Compound; Space group; System; experiment; Theory; Remark; Result
FeNi₂; P2/m, #10; +3.6% shear, axes [010] and [001]; unstrained FeNi2 (alloy, Fm-3m): saturation moment per atom 1.444 μB (2 K, SQUID); r2SCAN; -; net moment 1.42 μB/atom
RuLiSrBaO₆; F4̄3m, #216; -; -; r2SCAN; -; "density 5.720 g/cm³; mean distance to the nearest neighbour 2.085 Å; lattice constant a 7.927 Å; mean distance from the Li site to its 6 nearest neighbours 2.083 Å"
NbCrSr₂O₆; C2/m, #12; FM spin arrangement; -; PBEsol; -; "lattice constant a 9.593 Å; lattice constant b 5.535 Å; lattice constant c 5.557 Å; density 5.745 g/cm³; mean distance to the nearest neighbour 2.083 Å; β of the conventional cell 125.4 °"
Al₂TeS; P4/mmm, #123; -; -; PBEsol; without LO-TO splitting; top optical phonon 296 cm-1
TaGaO₄; C2/m, #12; -; -; PBEsol; doubtful; hole mass (harmonic mean over directions) 2.747 m_e
Cu₂Pt₂Co; P3̄m1, #164; -1.2% uniaxial strain parallel to [0001]; -; EAM (force field); -; volume 12.5 Å³/atom
AgFe₃Ti₈; P4/mmm, #123; -; -; r2SCAN; -; density of states within about 0.4 eV of the Fermi level 0.881 states/eV per atom
CdCa₂Sb₂; Cmc2₁, #36; -; CdCa2Sb2 (Pnma): volume 29.25 Å³/atom (120 K, diffraction); r2SCAN; -; volume 30.1 Å³/atom
CuTa; Cmcm, #63; -; -; HSE03; -; "transverse speed of sound in a polycrystal 1.890 km/s; elastic Debye temperature 257.0 K"
InZr₂Hf; P4/mmm, #123; -; -; r²SCAN+SOC; -; density of states within about 0.2 eV of the Fermi level 0.806 states/eV per atom
UCs₂O₂Cl₄; C2/m, #12; +2.25% equibiaxial strain in (001), other strain components zero; -; r²SCAN+D4; -; calculated band gap 2.56 eV
monoclinic NbTe₂; C2/m, #12; +1.5% uniaxial strain parallel to [010]; -; r2SCAN; -; "density of states within about 0.2 eV of the Fermi level 0.413 states/eV per atom; energy relative to the unstrained cell 1.377 meV/atom; uniaxial stress, positive in tension 1.125 GPa"